Computed values

indium(II) sulfide [Cmcm]
functional: HSE06 hybrid DFT
density of electronic states g(E) within roughly 0.4 eV on either side of the Fermi level: 0.311 states/eV per atom

I<sub>4</sub>MgNb [R-3m], lattice parameters set to MgVI<sub>4</sub> values
functional: rVV10
lowest zone-center optical phonon frequency (negative if imaginary): 21.50 1/cm

tetragonal Cu2GaScSe4 [I-42m]
functional: GGA-PBEsol
lowest zone-center optical phonon frequency (negative if imaginary): 45.68 1/cm

Ti6Nb2VZn3 [Cmmm], -1.2% biaxial strain in the (001) plane
functional: GGA-PBEsol
cell volume per atom: 15.5 Å3/atom

B<sub>4</sub>HfTa [P6/mmm], lattice parameters set to HfZrB<sub>4</sub> values
functional: mBEEF
density of electronic states g(E) within roughly 0.2 eV on either side of the Fermi level: 0.236 states/eV per atom

LuCuO2 [P63/mmc]
functional: DD-RSH-CAM
theoretical smallest direct gap: 5.168 eV

Ca<sub>3</sub>La<sub>4</sub>O<sub>9</sub> [R32]
functional: r2SCAN meta-GGA
electron band mass: 0.55 m_e

PtSiTi [F-43m]
functional: PET-MAD-S 1.6 (machine-learned potential)
cell volume per atom: 16.8 Å3/atom

Pt<sub>2</sub>S<sub>2</sub>Te<sub>4</sub>Zr [P3m1], external pressure of 1.5 GPa
functional: optPBE-vdW
cell volume per atom: 24.3 Å3/atom

AlAsNi<sub>6</sub> [P4/mmm]
functional: r2SCAN meta-GGA
density of electronic states g(E) within roughly 0.2 eV on either side of the Fermi level: 0.682 states/eV per atom

CoFeRhSi [F-43m], ε = +2% along [001], all other strain components zero
functional: GGA-PBEsol
remark: without LO-TO splitting
highest optical phonon frequency at Γ: 279 1/cm

IrTa<sub>2</sub>W [Fm-3m]
functional: HSE06 hybrid DFT
cell volume per atom: 16.3 Å3/atom

GaPtV [F-43m], lattice parameters set to TaPtGa values
functional: vdW-DF-C09
theoretical smallest direct gap: 0.293 eV

arsenopyrite-type FeSSb
functional: HSE06 hybrid DFT
theoretical band gap E<sub>g</sub>: 1.39 eV

Al<sub>2</sub>Te<sub>5</sub> [Cmc2<sub>1</sub>], biaxially strained by +2% in the (001) plane
functional: DFT-LDA
ΔE vs. the undeformed cell: 4.281 meV atom⁻¹
half-trace of the in-plane stress tensor (compression negative): 1.060 GPa

CaKO<sub>4</sub>RbSn [P2/m]
functional: GGA-PBEsol
cell volume per atom: 15.2 Å3/atom

W2N3 [P63/mmc]
functional: r²SCAN+D3(BJ)
theoretical band gap E<sub>g</sub>: 0.00 eV

CdGa4Bi4Te [R3m], +3% biaxial strain in the (11-20) plane, other dimensions held
functional: PET-OMat-S+D3(BJ) (machine-learned potential)
ΔE vs. the undeformed cell: 16.24 meV atom⁻¹
half-trace of the in-plane stress tensor (compression negative): 2.467 GPa

Al<sub>3</sub>IrTi [P3m1]
functional: WC
density of electronic states g(E) within roughly 0.2 eV on either side of the Fermi level: 0.575 states/eV per atom

Hg<sub>2</sub>SnTe<sub>4</sub>Zn [P3m1]
functional: GW (G0W0@HSE06)
remark: doubtful
theoretical band gap E<sub>g</sub>: 0.69 eV

Sn2ZrF8 [C2/m]
functional: vdW-DF3-opt1
formation enthalpy: -3.03 eV/atom

Be<sub>5</sub>Hf [P6/mmm]
functional: GGA-PBEsol
cell volume per atom: 10.0 Å3/atom

Ti2VCu [P42/mmc]
functional: rev-vdW-DF2+SOC
density of electronic states g(E) within roughly 0.4 eV on either side of the Fermi level: 1.109 states/eV per atom

BaHfN<sub>2</sub> [P4/nmm]
functional: WC
theoretical smallest direct gap: 1.209 eV
observed: smallest direct gap 2.18 eV (298 K, diffuse reflectance)